Simulation summary

DFT (r2SCAN) gives Na2H2ClF3 [Pm] (+4.5% biaxial strain in the (001) plane) (remark: without LO-TO splitting) a top zone-centre optical mode of 2240 1/cm.
hybrid DFT (HSE06) predicts that CaF2-type iron disilicide (+0.5% biaxial strain in the (111) plane) (remark: without LO-TO splitting) has a top zone-centre optical mode of 329 1/cm.
DFT (r2SCAN) predicts that RhCu2Ga [P4/mmm] (+2% uniaxial strain along [110]) (remark: without LO-TO splitting) has a top zone-centre optical mode of 244 1/cm.
DFT-PBEsol predicts that InGa4P4Sb [R3m] (remark: without LO-TO splitting) has a top zone-centre optical mode of 365 1/cm.
PET-OMAD-S (machine-learned potential) predicts that Be2Zn3S2Se3 [R3m] (remark: without LO-TO splitting) has a top zone-centre optical mode of 582 1/cm.
vdW-DF2 predicts that titanium nitride iodide [P4/nmm] (remark: without LO-TO splitting) has a top zone-centre optical mode of 605 1/cm.
DFT-PBEsol gives Ag2CuAl [P2/m] (remark: without LO-TO splitting) a top zone-centre optical mode of 276 1/cm.
r2SCAN+D3(BJ) predicts that RbH2I [Pmmn] (remark: without LO-TO splitting) has a top zone-centre optical mode of 4342 1/cm.
PET-OMat-S (machine-learned potential) gives BaMg2Cu2 [I4/mmm] (remark: without LO-TO splitting) a top zone-centre optical mode of 229 1/cm.
PET-OMat-S (machine-learned potential) gives Zr5Mo [C2/m] (+2.4% biaxial strain in the (001) plane) (remark: without LO-TO splitting) a top zone-centre optical mode of 178 1/cm.
DFT (LDA) gives SnSe2 [R-3m] (remark: without LO-TO splitting) a top zone-centre optical mode of 249 1/cm.
PET-OMAD-S (machine-learned potential) gives HgZn3S2Se2 [Amm2] (remark: without LO-TO splitting) a top zone-centre optical mode of 295 1/cm.
hybrid DFT (HSE06) predicts that Sr2ScO4 [I4/mmm] (remark: without LO-TO splitting) has a top zone-centre optical mode of 575 1/cm.
DFT (r2SCAN) predicts that Na2PdH6 [Fm-3m] (+1% uniaxial strain along [001]) (remark: without LO-TO splitting) has a top zone-centre optical mode of 2004 1/cm.
HISS gives AuIrO2 [P63/mmc] (on the lattice of AuAlO2) (remark: without LO-TO splitting) a top zone-centre optical mode of 844 1/cm.
HISS predicts that NiAs-type PtSn (+1.5% biaxial strain in the (0001) plane, other dimensions held) (remark: without LO-TO splitting) has a top zone-centre optical mode of 195 1/cm.
DFT-PBEsol predicts that CsKOsO4 [I-4] (remark: without LO-TO splitting) has a top zone-centre optical mode of 884 1/cm.
rVV10 predicts that Sn3O4 [P21/c] (+2% uniaxial strain along [001]) (remark: without LO-TO splitting) has a top zone-centre optical mode of 646 1/cm. Experiment gives Sn3O4 (monoclinic, P21/c) a highest zone-centre phonon of 700 cm⁻¹ (film, 295 K, Raman).
DFT-PBEsol gives MgInAlSe4 [I-4] (+0.5% biaxial strain in the (110) plane) (remark: without LO-TO splitting) a top zone-centre optical mode of 361 1/cm.
PET-MAD-S 1.6 (machine-learned potential) gives RbTlPb2Cl6 [R3] (remark: without LO-TO splitting) a top zone-centre optical mode of 248 1/cm.
DFT-PBEsol gives chalcopyrite CuAlSe2 [I-42d] (+2.25% uniaxial strain along [110]) (remark: without LO-TO splitting) a top zone-centre optical mode of 353 1/cm.
DFT-PBEsol gives MgTiAuCu [F-43m] (remark: without LO-TO splitting) a top zone-centre optical mode of 286 1/cm.
DFT (r2SCAN) predicts that In2Ga3P4Sb [R3m] (-0.8% biaxial strain in the (0001) plane) (remark: without LO-TO splitting) has a top zone-centre optical mode of 371 1/cm.
HISS gives Cd2HgMgTe4 [Pmm2] (remark: without LO-TO splitting) a top zone-centre optical mode of 257 1/cm.